Computed values

With DFT-PBE, we obtain for CuPt-ordered InGaP2 in R3m a calculated E_gap of 0.52 eV. As measured, InGaP2 (R3m) has a band gap of 1.85 eV (CuPt-ordered, 298 K, ordered alloy, smallest gap observed).
Calculations on Al3Pt2 in P-3m1 with DFT-PBEsol yield a density of states within about 0.2 eV of the Fermi energy of 0.173 states/eV per atom, a Voigt–Reuss–Hill shear modulus of 82.13 GPa, an aggregate Young's modulus Y (VRH) of 211.7 GPa, an elastic stiffness c11 of 265.5 GPa, an elastic stiffness c12 of 116.2 GPa and an elastic stiffness c13 of 107.0 GPa.
Calculations on HfPdRuSi2 in I-4m2 with DFT-r2SCAN yield a (ρλ)_ab of 16.47 10⁻¹⁶ Ω m², a c-axis resistivity scaling figure of merit (ρ0λ) of 9.036 10⁻¹⁶ Ω m², a Voigt-Reuss-Hill Poisson ratio ν_VRH of 0.303, a vL (polycrystal) of 5.775 km/s, an aggregate shear-wave velocity VS of 3.071 km/s and a Debye temperature from elastic constants of 411.7 K.
Calculations on inverse perovskite Ba3PbO in Pm-3m with DFT-PBEsol yield a lattice parameter a of 5.411 angstrom, a D_calc of 6.658 g/cm^3 and an average distance from each atom to its closest neighbor of 2.930 angstrom. Experiment gives it a = 5.489 Å (single crystal, 295 K, single-crystal X-ray diffraction).